DFT results

Formula; Symmetry; Case; Functional; Remark; Result; measured
monoclinic RbKAuP; P2_1/m; -; DFT-LDA; -; volume 27 Å³ per atom; -
triclinic Ag4Sn2SeS3Te2; P1; -; HSE06 hybrid DFT; -; calculated band gap 1.1 eV; -
tetragonal La3Y3Au4Zn2; I4/mmm; -; HSE06 hybrid DFT; -; "density of states within about 0.4 eV of the Fermi level 0.592 states/eV per atom; highest zone-centre vibration of the computed cell 150.8 cm⁻¹; energy of mixing from Y3Au2Zn and La3Au2Zn in the P4/mmm structure 20.65 meV/atom"; -
TiRh3; Pm-3m; -; DFT-LDA; -; "density of states within about 0.2 eV of the Fermi level 0.902 states/eV per atom; mean Fermi velocity 4.157 10⁵ m/s"; -
cubic MgCuP; F-43m; -; PET-OMAD-S (machine-learned potential); -; volume 16 Å³ per atom; -
tetragonal LaIrGa3; I4mm; -; HSE06 hybrid DFT; -; lowest optical phonon at the zone centre (negative if imaginary) 63.72 cm⁻¹; -
trigonal In3Ga5Se5S3; P3m1; -; MGGAC; -; hole mass (harmonic mean over directions) 0.546 m_e; -
triclinic In5SnSb3Te; P1; uniaxial strain ε = -1.2% along [010]; HSEsol; -; calculated band gap 0.2 eV; -
rhombohedral Ga7P6Sb; R3m; -; HSE06 hybrid DFT; -; volume 22 Å³ per atom; -
rhombohedral MgHgS2; R3m; pressure: 4 GPa; r2SCAN meta-GGA; -; change in volume -5.771 %; -
orthorhombic CaLaNiCu; Amm2; -; PET-OMAD-S (machine-learned potential); doubtful: it relaxed to a cell whose proportions differ from the given one's by over 8%; volume 22 Å³ per atom; -
orthorhombic Ga2Al2P3Sb; Cmm2; -; HISS; -; mean electron effective mass 0.24 electron masses; -
Pd; Fm-3m; -0.8% biaxial strain in the (110) plane; r2SCAN meta-GGA; -; volume 15 Å³ per atom; unstrained Pd (Fm-3m): volume 14.75 Å³/atom (diffraction)
rock-salt TiC; -; uniaxial strain ε = +0.75% along [001]; AM05; -; "density of states within about 0.2 eV of the Fermi level 0.150 states/eV per atom; mean Fermi velocity 5.587 10⁵ m/s; Drude plasma energy (mean over directions) 3.565 eV; Drude plasma energy (in the basal plane) 3.562 eV; Drude plasma energy (along c) 3.570 eV; resistivity times mean free path, ρλ (mean over directions) 23.86 10⁻¹⁶ Ω m²"; -
orthorhombic HfTaNi4Si4; Cmmm; pressure: 20 GPa; r2SCAN meta-GGA; -; volume 12 Å³ per atom; -
orthorhombic Ta6MoW3; Amm2; -; LDA (VWN); -; density of states within about 0.2 eV of the Fermi level 0.839 states/eV per atom; -